Computed values

rev-vdW-DF2 run on Ge₃C₂ (Imm2), at 8 GPa finished: calculated VBM–CBM gap = 0.0 eV
DFT-PBEsol run on ordered MgTe₀.₂₅Se₀.₂₅S₀.₅ (Cm) finished: calculated VBM–CBM gap = 1.9 eV
rSCAN run on zinc-blende ZnSe, -2.25% biaxial strain in the (110) plane, other dimensions held finished: calculated VBM–CBM gap = 2.0 eV [experimental value: unstrained ZnSe (F-43m): band gap 2.58 eV (298 K, direct)]
r2SCAN+rVV10 run on Ti₂CN (R3̄m), at 2.5 GPa finished: calculated VBM–CBM gap = 0.0 eV
GW (G0W0 from PBE) run on wurtzite GaN, +1.5% biaxial strain in the (0001) plane, other dimensions held finished: calculated VBM–CBM gap = 2.5 eV [experimental value: unstrained GaN (wurtzite, P63mc): band gap 3.4 eV (optical)]
HSE06@PBE run on ordered AlP₀.₅As₀.₅ (R3m), +2.25% biaxial strain in the (11-20) plane, other dimensions held finished: calculated VBM–CBM gap = 2.0 eV
HSE06@PBE run on α-Ga₄GeO₈, +2.25% shear strain between [010] and [001] finished: calculated VBM–CBM gap = 4.1 eV
DFT (LDA) run on 1T-TiS₂, +2% biaxial strain in the (0001) plane finished: calculated VBM–CBM gap = 0.0 eV [experimental value: TiS2 (P-3m1): band gap 0.3 eV (give or take 0.1, an indirect gap, at an unstated temperature, by angle-resolved photoemission, on a nearly stoichiometric sample)]
DFT-PBEsol run on ordered NiGe₀.₂₅Si₀.₇₅ (Pm), -2% biaxial strain in the (001) plane finished: calculated VBM–CBM gap = 0.0 eV
DFT-PBE run on ordered BaHf₀.₅Zr₀.₅O₃ (P4/mmm) finished: calculated VBM–CBM gap = 3.3 eV
GFN1-xTB (tight binding) run on ordered W₀.₅Mo₀.₅S₁.₇₅Se₀.₂₅ (P3m1), +2% biaxial strain in the (0001) plane (remark: doubtful: it relaxed to a cell whose proportions differ from the given one's by over 8%) finished: calculated VBM–CBM gap = 0.2 eV
DFT (LDA) run on WS₂ (P6₃/mmc), +3% biaxial strain in the (0001) plane finished: calculated VBM–CBM gap = 0.6 eV [experimental value: unstrained WS2 (layer-type, P63/mmc): band gap 1.35 eV]